PBEsol run on cubic SnPtGe (F-43m) finished: E_f = -0.39 eV atom⁻¹
AM05 run on trigonal Pt2AgGa2 (P-3m1) finished: E_f = -0.35 eV atom⁻¹
PBEsol run on monoclinic Ti3Ge5As (C2) finished: B_0 = 128 GPa
optPBE-vdW run on hexagonal PbSe (P6_3mc) (remark: doubtful: the gap is so narrow that the bands may be crossed or inverted) finished: calculated VBM–CBM gap = 0.07 eV; vs lab value: PbSe (halite, Fm-3m): band gap = 0.27 eV
r2SCAN run on tetragonal ordered Cd0.5Zn0.5GeBi2 (I-4), -4.5% biaxial strain in the (001) plane finished: volume = 31.9 Å3/atom
r2SCAN run on rhombohedral VPbO2 (R-3m), +2% uniaxial strain along [11-20] finished: volume = 14.5 Å3/atom
PBEsol run on Mg4InSn (P4/mmm) finished: B_0 = 41 GPa
r2SCAN run on rhombohedral ordered In0.2Ga0.6Al0.2Sb (R3m) finished: lowest zone-centre optic mode frequency (negative when imaginary) = 30.80 cm-1, average lattice thermal conductivity at 300 K = 15.79 W/m·K, lattice thermal conductivity perpendicular to the c axis at 300 K = 18.27 W/m·K, Tr(κ_L)/3 at 300 K with zero isotopic mass variance = 16.02 W/m·K
r2SCAN run on orthorhombic CdPbGeO4 (Pmc2_1), +0.8% biaxial strain in the (100) plane finished: lattice parameter along the a axis = 3.278 Å, b = 10.01 Å, unit-cell edge length c = 6.026 Å, mass per unit volume = 7.664 g/cm3, average nearest-neighbor distance = 2.095 Å, shortest center-to-vertex distance in the Ge coordination polyhedron = 1.898 Å
rVV10 run on monoclinic PNO2Br6 (C2/m) finished: volume = 24.9 Å3/atom
HSE06 run on tetragonal Zr6WPt (I4/mmm), at 3 GPa (remark: without LO-TO splitting) finished: maximum zone-center phonon frequency (no LO-TO splitting) = 215 cm-1
PBEsol run on triclinic ordered NaInSi0.5Ge1.5O6 (P1) finished: harmonic average of the effective mass of holes over crystal directions = 2.803 m_0, G_VRH = 41.60 GPa, E_Hill = 107.3 GPa, isotropic Poisson ratio (VRH) = 0.290, longitudinal sound velocity v_l (polycrystalline) = 5.423 km s⁻¹
SevenNet-0 (machine-learned potential) run on orthorhombic WSiC2 (Pmc2_1) finished: E_f = 0.11 eV atom⁻¹
PET-OMAD-S (machine-learned potential) run on orthorhombic Ba2PtZn (Amm2) finished: G_VRH = 13.17 GPa, E_Hill = 34.19 GPa, isotropic Poisson ratio (VRH) = 0.298, longitudinal sound velocity v_l (polycrystalline) = 2.513 km s⁻¹, transverse wave speed c_T in a polycrystalline solid = 1.347 km s⁻¹, Debye characteristic temperature from elastic data = 143.2 K
r2SCAN run on Nb3SeO8 (C2/m) (remark: doubtful: it includes the strain energy of another functional's geometry) finished: E_f = -1.93 eV atom⁻¹
HSE12 run on cubic Ni3PdIn4 (Im-3m) finished: lowest zone-centre optic mode frequency (negative when imaginary) = 70.10 cm-1
MACE-MPA-0 (machine-learned potential) run on orthorhombic RbNa2AgO2 (Pnnm) finished: G_VRH = 14.78 GPa, E_Hill = 38.53 GPa, isotropic Poisson ratio (VRH) = 0.304, longitudinal sound velocity v_l (polycrystalline) = 3.743 km s⁻¹, transverse wave speed c_T in a polycrystalline solid = 1.987 km s⁻¹, Debye characteristic temperature from elastic data = 243.3 K
HSE06 run on hexagonal TiNbAl (P6_3/mmc), +2.4% shear strain between [11-20] and [1-100] (remark: without LO-TO splitting) finished: maximum zone-center phonon frequency (no LO-TO splitting) = 367 cm-1
PBEsol run on tetragonal TiNb2CN2 (I4/mmm) finished: elastic constant C33 = 519.6 GPa, elastic constant C44 = 125.4 GPa, free-carrier plasma energy averaged over all directions = 7.480 eV, intraband plasma frequency ω_p (E ∥ ab) = 8.869 eV, Drude plasma energy ħω_p along the c axis = 3.241 eV, directionally averaged resistivity–mean free path product = 7.262 10⁻¹⁶ Ω m²
SCAN run on tetragonal KCuC2 (P4/mmm) finished: E_f = 0.20 eV atom⁻¹
r2SCAN run on KRbTl2O2 (Cm), -2.4% biaxial strain in the (010) plane, other dimensions held finished: static relative permittivity = 9.4
TASK run on monoclinic AuGaSeTe (Cc) finished: calculated direct band gap = 0.185 eV
HSE06 run on wurtzite InP (P63mc), -2.4% biaxial strain in the (11-20) plane, other dimensions held finished: calculated VBM–CBM gap = 1.73 eV; vs lab value: InP (P63mc): band gap = 1.42 eV (nanostructure, 300 K, photoluminescence)
HSE12s run on rhombohedral Y2CrN (R-3m) (remark: without LO-TO splitting) finished: maximum zone-center phonon frequency (no LO-TO splitting) = 369 cm-1